magnesium lead sulfide (MgPb4S5) in C2/m | DFT (r2SCAN) | lattice parameter a 7.110 Å | b-axis length 4.100 Å | unit cell dimension c 17.20 Å
nevskite (BiSe) in P-3m1, Nb substituting for Bi (site 1 of 3), 1 in 18 | r2SCAN+D3(BJ) | lattice parameter a 4.186 Å | unit cell dimension c 23.38 Å | average distance from the dopant site to its 6 nearest neighbors 2.710 Å | relative variation of the volume per atom -1.326 %
h-N3W2 | r2SCAN+D3(BJ) | lattice parameter a 2.888 Å | unit cell dimension c 15.38 Å | mass per unit volume 12.24 g/cm³ | average nearest-neighbor distance 2.045 Å | average interlayer distance d 7.692 Å [measured: a = 2.89, c = 15.286 Å]
Mg-Pd-Ga compound Mg2Pd2Ga3 in C2/m | DFT (r2SCAN) | lattice parameter a 9.307 Å | b-axis length 4.096 Å | unit cell dimension c 6.661 Å | mass per unit volume 6.585 g/cm³ | average nearest-neighbor distance 2.577 Å | angle between the a and c axes of the conventional cell 110.8 °
zircon-type O4SiZr, substitutional sulfur impurity at the oxygen site, 1 in 32 | hybrid DFT (HSE06) | lattice parameter a 6.674 Å | unit cell dimension c 6.007 Å | avg. dopant–NN distance 1.998 Å | relative variation of the volume per atom 2.415 %
rubidium zinc phosphide (RbZn4P3) in R-3m, substitutional antimony impurity at the phosphorus site (4-fold site), 1 in 12 | DFT (r2SCAN) | lattice parameter a 4.076 Å | unit cell dimension c 35.43 Å | average distance from the dopant site to its 4 nearest neighbors 2.555 Å | relative variation of the volume per atom 3.062 %
calcium niobium nitride (Ca2NbN3) in C2/c | hybrid DFT (HSE06) | lattice parameter a 10.34 Å | b-axis length 6.726 Å | unit cell dimension c 5.930 Å | mass per unit volume 3.885 g/cm³ | average nearest-neighbor distance 2.092 Å | angle between the a and c axes of the conventional cell 116.9 °
Ga7NP2As4 in P1, Se substituting for As (site 4 of 4), 1 in 8 | DFT (r2SCAN) | lattice parameter a 3.888 Å | b-axis length 6.670 Å | unit cell dimension c 11.51 Å | average distance from the dopant site to its 4 nearest neighbors 2.556 Å | relative variation of the volume per atom 1.212 %
potassium titanium oxide (K2Ti2O5) in C2/m, substitutional nitrogen impurity at the oxygen site (next to 1 Ti), 1 in 20 | DFT (r2SCAN) | lattice parameter a 11.39 Å | b-axis length 3.779 Å | unit cell dimension c 6.657 Å | avg. dopant–NN distance 1.820 Å | relative variation of the volume per atom 0.611 %
SSe3TaW in P-6m2, substitutional vanadium impurity at the tantalum site, 1 in 6 | r2SCAN+rVV10 | lattice parameter a 3.339 Å | unit cell dimension c 25.75 Å | average distance from the dopant site to its 6 nearest neighbors 2.480 Å | relative variation of the volume per atom -0.205 %
zincblende HgSe in F-43m, substitutional cobalt impurity at the mercury site, 3.7% Co | DFT (r2SCAN) | lattice parameter a 6.160 Å | average distance from the dopant site to its 4 nearest neighbors 2.441 Å | relative variation of the volume per atom -1.137 %
niobium tungsten aluminum carbide (Nb2WAlC2) in P3m1 | DFT (r2SCAN) | lattice parameter a 3.081 Å | unit cell dimension c 19.09 Å